Simulation summary

NbTiN2 [#227] by MACE-MPA-0 (machine-learned potential) → transverse wave speed c_T in a polycrystalline solid 4.319 km/s, elastic Debye temperature θ_D 663.0 K
BiSbS3 [C2/m] by PBE+D3(BJ) → mean atomic volume 24 Å³ per atom
AlInO3 [#155] by revPBE (remark: doubtful: it includes the strain energy of another functional's geometry) → formation energy -2.0 eV atom⁻¹
BaFCl [#216] by AM05 → mean atomic volume 27 Å³ per atom [measured: BaFCl (P4/nmm): volume 23.25 Å³/atom (diffraction)]
Cr3Si [Fm-3m], +1% biaxial strain in the (110) plane by revPBE (remark: doubtful) → magnetization M 0.5 μB per atom
Al2CoCu [#225] by PBEsol → softest optical mode frequency at q = 0 (negative if unstable) 159.7 cm-1
karrooite (Ti2MgO5) [#63] by WC (remark: doubtful: it includes the strain energy of another functional's geometry) → formation energy -3.1 eV atom⁻¹ [measured: formation enthalpy -2509.3 kJ/mol, or -3.251 eV/atom (298 K, solution calorimetry)]
PbAl2SrO6 [#44] by PBE (remark: doubtful: the gap is so narrow that the bands may be inverted) → average electron effective mass 0.25 m_0
AlB3N4 [Imm2] by PBE+D3(BJ) → average electron effective mass 0.67 m_0
Ge7C [P-43m], on the lattice of Si7C by PBE → ⟨d_NN⟩ 2.136 angstrom, mean first-shell distance ⟨R⟩ for the Ge site 2.257 angstrom
Ga3Sb2As [#44] by PBE → crystallographic density D_x 5.241 g/cm^3, ⟨d_NN⟩ 2.564 angstrom, lattice parameter a 4.295 angstrom, cell parameter along the b axis 12.86 angstrom, cell length c 6.051 angstrom, average nearest-neighbor distance at the 4-coordinate Sb site 2.679 angstrom
Ge5C3 [#156] by GFN1-xTB (tight binding) → mean atomic volume 16 Å³ per atom
Zr3NbC4 [R-3m], +2% biaxial strain in the (0001) plane, other dimensions held by r2SCAN → ⟨d_NN⟩ 2.343 angstrom, minimum first-shell distance around C 2.306 angstrom, d_max from C to its first coordination shell 2.383 angstrom
W3MoSe8 [P-6m2] by rVV10 → C33 55.71 GPa, C44 14.29 GPa
ordered Sn0.25Ge0.25Si0.5O2 [#65], ε_biax = +0.8% in the (001) plane by PBE → lattice parameter a 6.268 angstrom, cell parameter along the b axis 6.421 angstrom, cell length c 5.769 angstrom, crystallographic density D_x 5.372 g/cm^3, ⟨d_NN⟩ 1.853 angstrom, minimum first-shell distance around Sn 2.012 angstrom
Mn2Ti3Pb5O15 [#25] by PBE+U → lattice parameter a 3.828 angstrom, cell parameter along the b axis 19.20 angstrom, cell length c 4.587 angstrom
Al4Ga4N7Sb [#6] by PBEsol → near-Fermi-level density of states (DOS, window half-width ≈ 0.4 eV) 0.094 states/eV per atom
RuH3 [#167], at 8 GPa by PBE → magnetization M 0.0 μB per atom
PbHgS2 [R-3m] by SevenNet-l3i5 (machine-learned potential) (remark: without LO-TO splitting) → highest-frequency Γ mode without LO–TO splitting 239 cm-1
Hg-1223 (Cu3Ca2Ba2HgO8), +1.6% [100] uniaxial strain by PBEsol → mean atomic volume 15 Å³ per atom
MoCrN2 [#8], under biaxial strain of +2.4% in the (100) plane, other dimensions fixed by PBEsol → direction-averaged in-plane stress σ_ip (positive for tension) 18.71 GPa
Pt6GeSb [I4mm] by r2SCAN (remark: doubtful: it includes the strain energy of another functional's geometry) → formation energy -0.2 eV atom⁻¹
HfO2 [P42/nmc] by PW91 (remark: doubtful: it includes the strain energy of another functional's geometry) → formation energy -3.5 eV atom⁻¹ [measured: HfO2 (phase not stated): formation enthalpy -271 kcal/mol (298 K)]
TiSiC2 [P3m1], +2% biaxial strain in the (0001) plane, other dimensions held by PBE → softest optical mode frequency at q = 0 (negative if unstable) 201.3 cm-1
VTiGe4 [#22], uniaxial [010] strain of +3%, laterally clamped by LDA → near-Fermi-level density of states (DOS, window half-width ≈ 0.2 eV) 0.493 states/eV per atom
AlGaInP3 [#156], ε_biax = +2% in the (0001) plane by PET-OMat-S (machine-learned potential) → energy difference ΔE with respect to the unstrained lattice 8.383 meV atom⁻¹, direction-averaged in-plane stress σ_ip (positive for tension) 2.879 GPa
Co2La3 [#148] by PET-OMat-S (machine-learned potential) (remark: without LO-TO splitting) → highest-frequency Γ mode without LO–TO splitting 136 cm-1
Ta3Hf2C5 [#166] by PET-OMat-S (machine-learned potential) → polycrystalline shear modulus in the Voigt-Reuss-Hill approximation 186.6 GPa, aggregate Young's modulus Y (VRH) 456.8 GPa
Zr2FeLiO6 [#25], at 8 GPa by HSE06 → largest atomic spin magnetic moment 4.180 μ_B
FeVO4 [Cmcm], +0.75% shear strain between [010] and [001] by PBEsol → ⟨d_NN⟩ 1.750 angstrom, minimum first-shell distance around V 1.676 angstrom, d_max from V to its first coordination shell 1.771 angstrom
FeNiGe [P63/mmc], +0.8% biaxial strain in the (11-20) plane by PBE → mean atomic volume 12 Å³ per atom
Ca4PSbO [#107] by PBEsol → mean atomic volume 23 Å³ per atom